{"compound": "2H-tungsten disulfide", "space_group": "P6₃/mmc", "system": "substitutional As impurity at the S site, 1-in-16 doping, with +2.4% equibiaxial strain parallel to (0001)", "method": "MACE-MPA-0+D3(BJ) (machine-learned potential)", "substitution energy [eV]": 1.70}
{"compound": "(101̄0)-oriented Ti₂CN surface", "space_group": "R3̄m", "system": "slab thickness = 4.3 Å", "method": "PBEsol", "workfunction [eV]": 4.02}
{"compound": "(112̄0)-oriented LiNbO3-type magnesium metasilicate surface", "system": "slab thickness = 9.8 Å", "method": "PBEsol", "electron affinity (EA) [eV]": 3.14}
{"compound": "MoSeTe", "space_group": "P6₃mc", "system": "freestanding sheet, 3L", "method": "r²SCAN+rVV10", "remark": "doubtful", "electron affinity (EA) [eV]": 5.60}
{"compound": "RhCo intermetallic", "space_group": "P6̄m2", "system": "(112̄0) facet, slab thickness = 7.9 Å", "method": "r2SCAN", "workfunction [eV]": 4.42}
{"compound": "Janus SnSSe", "space_group": "P3m1", "system": "sheet, 5 layers", "method": "HSE06@PBE", "computed electronic band gap [eV]": 0.86, "experiment": "SnSSe (alloy, P-3m1): band gap = 1.59 eV (nanostructure, diffuse reflectance)"}
{"compound": "In2GaAsP2", "space_group": "Cc", "system": "(010) surface, 18.5 Å film", "method": "PBEsol", "VBM depth below vacuum [eV]": 5.11}
{"compound": "tungsten molybdenum telluride WMoTe₄", "space_group": "Cm", "method": "LDA", "remark": "doubtful: it includes the strain energy of another functional's geometry", "formation energy from the elements [eV per atom]": -0.20}
{"compound": "(100)-oriented GaAl₂P₂As surface", "space_group": "Imm2", "system": "slab thickness = 11.7 Å", "method": "PBE", "remark": "doubtful: it includes the strain energy of another functional's geometry", "surface formation energy [J m-2]": 0.78}
{"compound": "HfTaPtSe6", "space_group": "Cm", "system": "sheet, 2 layers", "method": "PBE+D3(BJ)", "remark": "doubtful", "electronic density of states near the Fermi level (within about 0.2 eV) [states/eV per atom]": 0.422}
{"compound": "(001)-oriented TiGeSi surface", "space_group": "C2/c", "system": "slab thickness = 10.9 Å", "method": "PBE", "workfunction [eV]": 3.90}
{"compound": "ZnCdSSe", "space_group": "Pm", "method": "PBE", "theoretical density [g/cm^3]": 4.848, "mean NN distance [Å]": 2.457, "a [Å]": 7.169, "unit cell dimension b [Å]": 4.099, "cell parameter along the c axis [Å]": 7.178, "conventional unit cell angle β [°]": 110.3}
{"compound": "Cd3SSeTe", "space_group": "P3m1", "system": "(11-20) surface, 8.8 Å film", "method": "HSE06", "electron affinity (EA) [eV]": 3.98}
{"compound": "Hg₃S₂Te", "space_group": "P3m1", "system": "neutral Hg on the Te site, 24-atom cell, μi = μi(pure element)", "method": "PBEsol", "ΔEf [eV]": 1.26}
{"compound": "D022 ZrAl3", "space_group": "I4/mmm", "system": "(100) surface, 7.9 Å film", "method": "PBEsol", "electronic density of states near the Fermi level (within about 0.2 eV) [states/eV per atom]": 0.688}
{"compound": "Mg3Zn2O5", "space_group": "Immm", "method": "PBE+D3(BJ)", "remark": "doubtful: it includes the strain energy of another functional's geometry", "formation energy from the elements [eV per atom]": -2.23}
{"compound": "Ba2SrZrTi2O9", "space_group": "P-3m1", "method": "PBE", "remark": "doubtful: it includes the strain energy of another functional's geometry", "formation energy from the elements [eV per atom]": -3.13}
{"compound": "rutile HfO2", "space_group": "P42/mnm", "method": "LDA (VWN)", "computed electronic band gap [eV]": 3.83, "experiment": "HfO2 (monoclinic, P21/c): band gap = 5.7 eV"}
{"compound": "SnGeS₂Se₂", "space_group": "Pm", "method": "LDA", "remark": "doubtful: it includes the strain energy of another functional's geometry", "formation energy from the elements [eV per atom]": -0.30}
{"compound": "(010)-oriented M'-yttrium tantalate surface", "space_group": "P2/c", "system": "slab thickness = 10.8 Å", "method": "PBEsol", "VBM depth below vacuum [eV]": 7.62}
{"compound": "In4AlGaP3As3", "space_group": "Cm", "method": "r2SCAN", "formation energy from the elements [eV per atom]": -0.42}
{"compound": "(0001)-oriented corundum-type gallium oxide surface", "system": "slab thickness = 11.2 Å", "method": "PBEsol", "computed minimum direct energy gap [eV]": 2.857, "experiment": "bulk Ga2O3 (α (corundum), R-3c): smallest direct gap = 5.3 eV"}
{"compound": "MoGeSi", "space_group": "I4mm", "system": "neutral Mo on the Si site, 27-atom cell, μi = μi(pure element)", "method": "PBE", "ΔEf [eV]": 3.11}
{"compound": "(001)-oriented lead fluoride surface", "space_group": "P2₁2₁2₁", "system": "slab thickness = 12.1 Å", "method": "PBEsol", "electron affinity (EA) [eV]": 2.33}
{"compound": "gallium aluminum oxide GaAlO₃", "space_group": "R32", "system": "neutral O vacancy (site 2 of 2), 40-atom cell, μi = μi(pure element)", "method": "MACE-MPA-0 (machine-learned potential)", "ΔEf [eV]": 5.45}
{"compound": "AlIr intermetallic", "space_group": "R3̄m", "system": "(112̄0) facet, slab thickness = 8.4 Å", "method": "LDA", "mean NN distance [Å]": 2.541, "height difference between the highest and lowest nuclei in the film [Å]": 7.166, "shortest interatomic distance d_min [Å]": 2.469}
{"compound": "HZO", "space_group": "Pc", "system": "neutral Zr vacancy, 24-atom host supercell", "method": "HSE06", "remark": "doubtful", "computed max. energy gap near EF [eV]": 2.881, "computed highest occupied to lowest unoccupied eigenvalue gap [eV]": 0.363, "net spin magnetic moment per cell [Bohr magnetons]": 2, "highest spin magnetic moment among all atomic sites [Bohr magnetons]": 0.680}
{"compound": "cadmium mercury sulfide Cd₂HgS₃", "space_group": "I4̄m2", "system": "neutral Hg vacancy, biaxial ε∥ = +1% on (001), 30 atoms/cell", "method": "HSE06", "remark": "doubtful", "net spin magnetic moment per cell [Bohr magnetons]": 0.243, "highest spin magnetic moment among all atomic sites [Bohr magnetons]": 0.016}
{"compound": "Sn3N4", "space_group": "P31c", "method": "PBEsol", "a [Å]": 9.106, "cell parameter along the c axis [Å]": 6.590}
{"compound": "Li₄PCl", "space_group": "R3̄m", "method": "LAK", "electron band mass [mₑ]": 0.43}
{"compound": "strontium lead fluoride SrPbF₄", "space_group": "R3̄m", "system": "(112̄0) facet, slab thickness = 8.3 Å", "method": "PBEsol", "electron affinity (EA) [eV]": 1.38}
{"compound": "AuCuSn₂ intermetallic", "system": "film, in (101̄0) orientation,, approximately 7 Å thick, with Ga on the outermost Sn sites", "method": "PBEsol", "computed electronic band gap [eV]": 0.00}